First-principles data

formula & space group & system & functional & remark & result & measured \\
\hline
HfW2TiO8 & P2/m, no. 10 & under biaxial strain of -2.4% in the (001) plane & PET-OMat-S (machine-learned potential) & doubtful: it relaxed to a cell whose proportions differ from the given one's by over 8% & ΔE vs. the undeformed cell 11.50 meV atom⁻¹; mean in-plane stress σ∥ (positive = tensile) -6.229 GPa & - \\
Sc3LuN & Pm-3m, no. 221 & - & DFT (PBE) & - & DOS within ~0.2 eV of EF 1.641 states/eV per atom & - \\
AgCuAl2 & P-6m2 & - & r2SCAN+rVV10 & - & atomic volume 14.7 Å³ per atom & - \\
ScYN2 & C2/m, no. 12 & constrained to the ScInN2 lattice & DFT (PBE) & - & ⟨dNN⟩ 2.273 Å; mean bond length between the Y site and its 6 nearest neighbours 2.342 Å & - \\
Hf2ZrS3Se3 & P3m1, no. 156 & - & PBE+D3(BJ) & - & theoretical electronic band gap 0.16 eV & - \\
Li2TaNbO6 & R3, no. 146 & under biaxial strain of +0.75% in the (0001) plane & DFT (PBE) & doubtful & me* 1.40 m_0 & - \\
CaCl2 & - & isolated sheet, +2.4% in-plane biaxial strain & revPBE+D3(BJ) & - & theoretical electronic band gap 5.91 eV & - \\
LuNbN2Br2 & - & isolated sheet & DFT (PBEsol) & doubtful & ionization potential (IP) 6.72 eV & - \\
ordered W0.5Mo0.5Te2 & - & isolated sheet & HSE06@PBE & - & ionization potential (IP) 4.88 eV & - \\
ReCrO4 & C2/m & - & DFT (r2SCAN) & - & highest spin moment of any atom 2.780 μ_B & ordered moment 1.91 μB (for Cr, 2 K, neutron powder diffraction) \\
ordered W0.25Mo0.75N & P3m1, no. 156 & (0001) biaxial strain, ε∥ = +1.6%, ε⊥ = 0 & PET-OMat-S (machine-learned potential) & - & ΔE vs. the undeformed cell 12.93 meV atom⁻¹; mean in-plane stress σ∥ (positive = tensile) 12.27 GPa & - \\
LiInIr4O8 & F-43m, no. 216 & under biaxial strain of +1% in the (001) plane & PET-MAD-S 1.6 (machine-learned potential) & - & ΔE vs. the undeformed cell 1.217 meV atom⁻¹; mean in-plane stress σ∥ (positive = tensile) 1.643 GPa & - \\